LDA gives IrRu5 (space group Cmmm) (under biaxial strain of -3% in the (001) plane) a theoretical electronic band gap of 0.00 eV. HLE17 gives KCdCrBr6 (space group P312) (under biaxial strain of +0.5% in the (0001) plane) a theoretical electronic band gap of 1.61 eV. MS0 gives Hf4Ru3Co (space group Pmmm) (+1% biaxial strain in the (001) plane, other dimensions held) a theoretical electronic band gap of 0.00 eV. HSE06 gives Rh10SiGe5 (space group Pm) a theoretical electronic band gap of 0.00 eV. B3LYP predicts that KAgHgS2 (space group C2/m) has a theoretical electronic band gap of 1.54 eV. HSEsol gives CaAl2S4 (space group I422) (+1.6% uniaxial strain along [100], other dimensions held) a theoretical electronic band gap of 4.51 eV. Measurements on unstrained CaAl2S4 (Fddd) find a band gap of 4.63 eV (single crystal, 300 K, optical energy gap). HSE06 predicts that CdZnTiSe4 (space group I-4) has a theoretical electronic band gap of 2.10 eV. r2SCAN gives BiAs5Se6Te3 (space group P3m1) (in the unit cell of BiSb5Se6Te3) a theoretical electronic band gap of 0.25 eV.